When a Cd-on-Pd substitution (site 1 of 2) in α-NbPd3 (1 in 27) is calculated with PET-MAD-S 1.6 (machine-learned potential), the substitution energy is 0.8 eV.

When a neutral O interstitial in Cs4FeO3 [P-1] (32-atom cell) is calculated with DFT (PBEsol), the net spin moment of the cell is 16 μB and the largest spin moment on one atom is 3.490 μB.

We ran v2-sregTM on V2Ni3(001) [#63] (8.2 Å film) and found that its density of states within about 0.2 eV of the Fermi level is 1.095 states/eV per atom, its spin polarisation near the Fermi level is 10.30 % and its largest spin moment on one atom is 0.718 μB.

We ran hybrid DFT (HSE06) on a neutral Pd monovacancy (site 1 of 2) in CaPd6In6 [#12] (26-atom cell, from the pure elements) (remark: doubtful: it includes the strain energy of another functional's geometry) and found that its formation energy is 1.8 eV.

We ran DFT (PBEsol) on a (001) film of WCr (about 12 Å thick, with Ta for the outermost W) and found that its density of states within about 0.2 eV of the Fermi level is 1.202 states/eV per atom.

We ran HSE06+D3(BJ) on a Ni-on-Ga substitution in hexagonal GaTe (1 in 16) and found that its calculated widest gap near the Fermi level is 0.355 eV and its calculated gap between filled and empty levels is 0.000 eV. As measured, GaTe (P63/mmc) has a smallest direct gap of 1.45 eV (film, optical transmission).

When Sr2SiO4(001) [#70] (12.9 Å film) is calculated with PBEsol+D3(BJ), the ionization energy is 5.5 eV.

When a neutral La-on-Ir antisite defect in LaCoIrGe2 [#119] (25-atom cell) is calculated with DFT (r2SCAN), the mean outward shift of the defect site's first shell of neighbours is 0.311 Å and the largest shift of a host atom is 0.353 Å.